DFT results

Calculations on Sn4Pb2SeTe5 (P3m1) with PBEsol yield a volume of 31.0 Å³ per atom.
Calculations on SrPb2O2I2 (C2/m) with vdW-DF-cx yield a lowest optical phonon at the zone centre (negative if imaginary) of 41.52 cm⁻¹.
With MS2, we obtain for InB4N5 (Imm2) (at 1.5 GPa) a computed band gap of 2.06 eV.
With CHGNet 0.3.0 (machine-learned potential), we obtain for ZnPd2Cu (Fm-3m) (-0.8% biaxial strain in the (110) plane) an energy relative to the unstrained cell of 0.899 meV/atom and a mean in-plane stress, positive in tension of -1.291 GPa.
Calculations on CuAu-type CuInS2 with PBEsol yield a shear modulus (Hill average) of 26.32 GPa, a Young's modulus (Hill average) of 70.82 GPa, an energy relative to the I-42d structure of 1.82 meV/atom, a Poisson's ratio (Hill average) of 0.345, a longitudinal speed of sound in a polycrystal of 4.796 km/s and a transverse speed of sound in a polycrystal of 2.332 km/s.
Calculations on NaAlH4 (Cmcm) with r2SCAN yield a highest zone-centre vibration of the computed cell of 1873 cm⁻¹.
With PBEsol, we obtain for MnGaO3 (P63/mmc) (in the unit cell of NiGaO3) a lowest optical phonon at the zone centre (negative if imaginary) of 89.65 cm⁻¹.
Calculations on YAgSeS (Cm) with WC (remark: doubtful: it includes the strain energy of another functional's geometry) yield an energy of mixing from YAgS2 and YAgSe2 in the C2/m structure of 8.077 meV/atom.
With HISS, we obtain for SrGe4O9 (C2) (in the unit cell of CaGe4O9) a computed band gap of 6.69 eV.
With r2SCAN, we obtain for CdHg3Sn4Se4 (P3m1) a volume of 27.8 Å³ per atom.
With HSE06+D3, we obtain for AuC2N3 (Cmcm) a lowest optical phonon at the zone centre (negative if imaginary) of 11.29 cm⁻¹.
Calculations on MgSc2Se (R-3m) with MACE-MPA-0 (machine-learned potential) yield a lowest optical phonon at the zone centre (negative if imaginary) of 135.4 cm⁻¹.
With r2SCAN, we obtain for CsCaScF6 (P-6) a computed smallest direct gap of 6.473 eV.
Calculations on Al2Se2S (Cm) with r²SCAN0 (remark: doubtful: it includes the strain energy of another functional's geometry) yield an energy of mixing from Al2Se3 and Al2S3 in the P3m1 structure of 6.015 meV/atom.
With optB88-vdW, we obtain for V4Ga2CN (P-3m1) (remark: doubtful: it includes the strain energy of another functional's geometry) a formation energy of -0.71 eV per atom.
With PBEsol, we obtain for InAl2AsBi2 (P3m1) a density of states within about 0.2 eV of the Fermi level of 0.104 states/eV per atom, a shear modulus (Hill average) of 19.40 GPa, a Young's modulus (Hill average) of 51.01 GPa, an elastic constant C11 of 72.27 GPa, an elastic constant C12 of 34.60 GPa and an elastic constant C13 of 28.30 GPa.
In experiments on B6P (rhombohedral, R-3m) at ambient pressure, a = 5.992, c = 11.861 Å (ceramic, hexagonal setting, powder X-ray diffraction). In experiments on B6P (boron carbide type, R-3m) at ambient pressure, the density is 2.597 g/cm³ (300 K, X-ray). Calculations on B6P (R-3m) (at p = 5 GPa) with PBEsol yield a lattice constant a of 5.927 Å, a lattice constant c of 11.68 Å, a density of 2.688 g/cm³, a mean distance to the nearest neighbour of 1.747 Å, a shortest distance from P to its first shell of neighbours of 1.893 Å and a longest distance from P to its first shell of neighbours of 1.893 Å.
Calculations on WMo3S4Se2Te2 (P3m1) with optB88-vdW yield a computed band gap of 0.00 eV.
With PBEsol, we obtain for Ba5In (P4/mmm) ((100) in-plane biaxial strain of +1.2%) a density of states within about 0.2 eV of the Fermi level of 1.500 states/eV per atom, an energy relative to the unstrained cell of 1.113 meV/atom and a mean in-plane stress, positive in tension of 0.294 GPa.
Calculations on Si3Ge3N8 (R-3m) with r²SCAN+rVV10 yield a hole mass (harmonic mean over directions) of 0.802 m_e.
Calculations on Al2GeS (I-42d) ((110) in-plane biaxial strain of -0.5%) with LDA yield a lowest optical phonon at the zone centre (negative if imaginary) of 91.37 cm⁻¹.
With PET-OMAD-S (machine-learned potential), we obtain for ScGa6AlN8 (P-42m) a bulk modulus of 175 GPa.
Calculations on antiperovskite Ni3InC with PBEsol yield a volume of 11.2 Å³ per atom.
Calculations on NaLi3ZrSe4 (P-43m) with WC yield a volume of 27.9 Å³ per atom.